DFT (PBEsol) run on B2 caesium chloride, -1.5% (001) biaxial strain finished: static permittivity = 7.8 [experiment: unstrained CsCl (Pm-3m): static permittivity = 7.2 (table mostly at 300 K)]
GFN1-xTB (tight binding) run on 2H-tungsten(IV) selenide, +3% (0001) biaxial strain finished: calculated band gap = 1.19 eV [experiment: unstrained WSe2 (2H, P63/mmc): band gap = 1.2 eV (bulk, indirect)]
PET-OMAD-S (machine-learned potential) run on W2TeO9 (P4/mmm), +2% biaxial strain in the (001) plane finished: energy relative to the unstrained cell = 18.51 meV/atom, mean in-plane stress, positive in tension = 9.925 GPa
PET-OMAD-S (machine-learned potential) run on B2 cobalt monoaluminide (Pm-3m) finished: bulk modulus = 180 GPa [experiment: bulk modulus = 162 GPa]